| compound | symmetry | system | experiment | method | remark | result |
|---|---|---|---|---|---|---|
| rhombohedral Cd2Pb3Se5 | R-3m | +1% uniaxial strain parallel to [11-20] | - | HSE06 | - | c 51.63 Å; mass per unit volume 7.716 g/cm3; mean nearest-neighbor separation 2.956 Å; shortest Se–neighbor distance in the first coordination shell 2.858 Å; maximum first-shell bond length around selenium 3.061 Å; average transverse strain -0.320 % |
| tetragonal Cd2FN | I41/amd | - | - | r2SCAN | doubtful | c 10.96 Å |
| tetragonal FLiO2 | P42/ncm | - | - | rev-vdW-DF2 | doubtful | c 8.833 Å |
| hexagonal As2LiPdSr2 | P-6m2 | -0.5% uniaxial strain parallel to [010] | - | r2SCAN | - | c 8.651 Å; mass per unit volume 5.151 g/cm3; mean nearest-neighbor separation 2.765 Å; shortest As–neighbor distance in the first coordination shell 2.505 Å; maximum first-shell bond length around arsenic 2.513 Å; average transverse strain 0.135 % |
| tetragonal Bi4Br2Ru | I4/m | +2% (110) biaxial strain | - | r²SCAN+D3(BJ) | - | c 6.919 Å; mean nearest-neighbor separation 2.872 Å; shortest Ru–neighbor distance in the first coordination shell 2.768 Å; maximum first-shell bond length around ruthenium 2.933 Å |
| tetragonal NiPd5Si3 | I-4m2 | -0.5% uniaxial strain parallel to [100] | - | r2SCAN | - | c 16.59 Å; mass per unit volume 8.425 g/cm3; mean nearest-neighbor separation 2.410 Å; shortest Si–neighbor distance in the first coordination shell 2.374 Å; maximum first-shell bond length around silicon 2.500 Å; average transverse strain 0.164 % |
| rhombohedral In6O12W | R-3 | +2.4% (10-10) biaxial strain | unstrained In6O12W (rhombohedral, R-3): a = 9.48, c = 8.941 Å (powder, X-ray diffraction) | HSE06 | - | c 9.164 Å; mass per unit volume 7.395 g/cm3; mean nearest-neighbor separation 2.022 Å; shortest In–neighbor distance in the first coordination shell 2.055 Å; maximum first-shell bond length around indium 2.348 Å; (10-10) out-of-plane strain -2.551 % |
| trigonal ordered Mg0.5Zn0.5S0.875Se0.125 | P3m1 | +1.5% (10-10) biaxial strain | - | HSE06 | - | c 26.22 Å; mass per unit volume 3.113 g/cm3; mean nearest-neighbor separation 2.400 Å; shortest Se–neighbor distance in the first coordination shell 2.509 Å; maximum first-shell bond length around selenium 2.597 Å; (10-10) out-of-plane strain -1.307 % |
| rhombohedral Te3Ti2 | R-3 | -1.5% (10-10) biaxial strain | - | r2SCAN | - | c 18.73 Å; mass per unit volume 6.399 g/cm3; mean nearest-neighbor separation 2.763 Å; shortest Ti–neighbor distance in the first coordination shell 2.755 Å; maximum first-shell bond length around titanium 2.996 Å; (10-10) out-of-plane strain 0.993 % |
| W5Al2C3 | R-3m | -1.5% biaxial strain in the (11-20) plane | - | r2SCAN | - | c 47.69 Å; mass per unit volume 13.34 g/cm3; mean nearest-neighbor separation 2.229 Å; shortest C–neighbor distance in the first coordination shell 2.085 Å; maximum first-shell bond length around carbon 2.182 Å; (11-20) out-of-plane strain 1.341 % |
| monoclinic CuO8S2Sc | C2/m | - | - | r2SCAN | doubtful: two programs disagree under PBEsol | c 7.541 Å |
| tetragonal BaPd2Sb2 | I4/mmm | +1.2% uniaxial strain parallel to [100] | unstrained BaPd2Sb2 (ThCr2Si2 type, I4/mmm): a = 4.725, c = 10.772 Å | r2SCAN | - | c 11.07 Å; mass per unit volume 7.851 g/cm3; mean nearest-neighbor separation 2.877 Å; shortest Pd–neighbor distance in the first coordination shell 2.688 Å; maximum first-shell bond length around palladium 2.703 Å; average transverse strain -0.345 % |
| trigonal As2O6Pd | P-31m | +1% (10-10) biaxial strain | unstrained As2O6Pd (P-31m): c = 4.656 Å (5 K, neutron powder diffraction) | r2SCAN | - | c 4.699 Å; mass per unit volume 6.088 g/cm3; mean nearest-neighbor separation 1.882 Å; shortest Pd–neighbor distance in the first coordination shell 2.227 Å; maximum first-shell bond length around palladium 2.256 Å; (10-10) out-of-plane strain -0.796 % |
| tetragonal Br6Cs2HgPd | I4/mmm | -3% uniaxial strain parallel to [100] | - | HSE06 | - | c 11.47 Å; mass per unit volume 4.814 g/cm3; mean nearest-neighbor separation 2.745 Å; shortest Br–neighbor distance in the first coordination shell 2.449 Å; maximum first-shell bond length around bromine 2.463 Å; average transverse strain 1.013 % |
| tetragonal AlCaInSe4 | I-4 | -2% (100) biaxial strain | - | HSE06 | - | c 9.312 Å; mass per unit volume 4.055 g/cm3; mean nearest-neighbor separation 2.482 Å; shortest In–neighbor distance in the first coordination shell 2.576 Å; maximum first-shell bond length around indium 2.582 Å; (100) out-of-plane strain 1.461 % |
| tetragonal AlNi12P3 | P4/mmm | -0.8% (100) biaxial strain | - | r2SCAN | - | c 13.78 Å; mass per unit volume 8.233 g/cm3; mean nearest-neighbor separation 2.394 Å; shortest Ni–neighbor distance in the first coordination shell 2.341 Å; maximum first-shell bond length around nickel 2.526 Å; (100) out-of-plane strain 0.865 % |